Crystal	Symmetry	Case	Functional	Remark	Result	experimental value
SnGeTe2	Cm	-1.5% biaxial strain in the (100) plane	LDA	doubtful	d$_{min}$(Te–first shell) 2.846 Å	-
orthorhombic ordered In$_{0.8}$Ga$_{0.2}$Sb	Imm2	-	GGA-PBE	doubtful: it includes the strain energy of another functional's geometry	formation energy -0.13 eV atom⁻¹	-
delafossite CuTaN$_{2}$	-	uniaxially strained by -2% along [1$\bar{1}$00]	r²SCAN	-	mean lateral strain ε$_{lat}$ 0.408 %	-
tetragonal BaO	P4/nmm	-	r2SCAN+rVV10	-	V/N 19.7 Å³ per atom	-
cubic KCdF$_{3}$	Pm$\bar{3}$m	-	GGA-PBE	-	V/N 17.8 Å³ per atom	KCdF3 (Pnma): volume = 16.13 Å³/atom (diffraction)
orthorhombic InGaAlN$_{3}$	Imm2	-	GGA-PBEsol	-	V/N 12.3 Å³ per atom	-
orthorhombic KAsO$_{2}$	Pbcm	ε$_{biax}$ = +2% in the (100) plane, all other strains zero	PW91	-	E$_{strain}$ 3.792 meV/atom; mean in-plane normal stress in the tension-positive convention 1.505 GPa	-
cubic AuSn$_{2}$	Fm$\bar{3}$m	-	r²SCAN	-	V/N 25.3 Å³ per atom	AuSn2 (Pbca): volume = 23.88 Å³/atom (diffraction)
rhombohedral TiSiC$_{2}$	R3m	-	r²SCAN	-	electron effective mass 0.71 mₑ	-
rhombohedral ordered Ge$_{0.2}$Si$_{0.8}$	R3m	uniaxially strained by +3% along [0001]	GGA-PBEsol	doubtful: the gap is so narrow that the bands may be inverted	electron effective mass 0.28 mₑ	-
monoclinic Hf$_{3}$Zr$_{4}$N$_{7}$	C2/m	-	PET-OMat-S (machine-learned potential)	-	lowest optical-branch frequency at the BZ center (negative for an imaginary mode) 91.54 1/cm	-
monoclinic PdPtGeSi	Pm	at p = 2.5 GPa	GGA-PBE	-	lattice parameter a 5.686 Å; lattice constant b 3.600 Å; lattice parameter c 6.152 Å; D$_{calc}$ 10.61 g/cm3; avg. NN distance r$_{NN}$ 2.460 Å; d$_{min}$(Pt–first shell) 2.424 Å	-
orthorhombic HfNb$_{2}$VO$_{8}$	Cmmm	-	GGA-PBEsol	-	spin polarization ratio near the Fermi energy 62.40 %; largest single-site spin moment (m$_{max}$) 1.443 μB	-
orthorhombic HfSnO$_{4}$	Cmmm	uniaxially strained by -1.2% along [001]	GGA-PBEsol	-	lowest optical-branch frequency at the BZ center (negative for an imaginary mode) 120.1 1/cm	-
SnSi3C2Ge2	Cm	-1% uniaxial strain along [100]	PET-OMat-S (machine-learned potential)	-	E$_{strain}$ 1.149 meV/atom; uniaxial tensile stress (negative in compression) -2.104 GPa	-
cubic YGa$_{3}$N$_{4}$	Pm$\bar{3}$m	-	HSE	-	calculated direct band gap 0.292 eV	-
orthorhombic CsPbI$_{2}$Br	Pmmm	input space group Pmmm, No. 47	SCAN	-	calculated band-gap energy 2.45 eV	-
Zr$_{2}$Sn$_{2}$TeS$_{3}$Se$_{4}$	-	free-standing 2D crystal	GGA-PBE	-	avg. NN distance r$_{NN}$ 2.593 Å; thickness d from the bottommost to the topmost atom 3.361 Å; lattice parameter a 7.560 Å; lattice constant b 13.73 Å; ⟨d⟩ from the Zr site to its 6 NNs 2.699 Å	-
orthorhombic CuAsH$_{4}$	Cmmm	fixed CuSbH$_{4}$ cell	GGA-PBE	-	calculated band-gap energy 0.00 eV	-
Heusler Co$_{2}$MnGa	Fm$\bar{3}$m	-	GGA-PBEsol	-	elastic constant C$_{12}$ 191.0 GPa; elastic constant C$_{44}$ 161.2 GPa; largest single-site spin moment (m$_{max}$) 2.575 μB; ν$_{VRH}$ 0.310; longitudinal sound speed in the polycrystalline material 6.207 km/s; polycrystalline transverse sound velocity 3.256 km/s	ordered moment = 3 μB (L21, for Mn)
cubic BaZrO3	Pm-3m	-2.4% uniaxial strain along [111]	PET-MAD-S 1.6 (machine-learned potential)	-	E$_{strain}$ 6.126 meV/atom; uniaxial tensile stress (negative in compression) -5.522 GPa	-
Fe5B2Sn	I4/mcm	-	PET-OMat-S (machine-learned potential)	-	lowest optical-branch frequency at the BZ center (negative for an imaginary mode) 88.74 1/cm	-
monoclinic W$_{2}$VSi$_{3}$	Cm	-	PET-OMAD-S (machine-learned potential)	-	V/N 13.8 Å³ per atom	-
TiHfCN	P4/mmm	+1% biaxial strain in the (001) plane	GGA-PBE	-	electronic DOS in a window of about ±0.2 eV centered on the Fermi energy 0.287 states/eV per atom; ⟨v$_{F}$⟩ 6.789 10⁵ m/s; E$_{strain}$ 4.327 meV/atom; mean in-plane normal stress in the tension-positive convention 6.021 GPa	-
Sc4InN5	I4/m	-	r²SCAN	-	formation energy -1.74 eV atom⁻¹	-
orthorhombic NbP	Pnma	-	GGA-PBEsol	-	electronic DOS in a window of about ±0.2 eV centered on the Fermi energy 0.378 states/eV per atom	-
ordered ZrS$_{0.5}$Se$_{1.5}$	-	free-standing 2D crystal	r²SCAN	doubtful	electron effective mass 0.44 mₑ	-
tetragonal La$_{4}$PbSb$_{2}$	I$\bar{4}$2d	-	GGA-PBE	-	lattice parameter a 9.775 Å; lattice parameter c 9.793 Å; D$_{calc}$ 7.143 g/cm3; avg. NN distance r$_{NN}$ 3.242 Å; d$_{min}$(La–first shell) 3.236 Å; largest La–ligand distance in the first coordination shell 3.832 Å	-
monoclinic ordered Al$_{0.5}$In$_{0.5}$N	P2/m	P2/m atomic arrangement with 67% mixed pairs	GGA-PBEsol	-	E$_{rel}$ (reference: Pm ordering, 44% unlike pairs) 112.8 meV/atom	-
orthorhombic W$_{3}$GeSi$_{5}$	Imm2	biaxial ε$_{∥}$ = +1.6%, (001) plane	GGA-PBE	-	calculated band-gap energy 0.00 eV	-
SnGe13	Cm	-3% biaxial strain in the (010) plane, other dimensions held	GGA-PBE	-	avg. NN distance r$_{NN}$ 2.450 Å; d$_{min}$(Sn–first shell) 2.580 Å; largest Sn–ligand distance in the first coordination shell 2.597 Å	-
WMo	C2/m	-	PET-OMAD-S (machine-learned potential)	-	V/N 15.5 Å³ per atom	-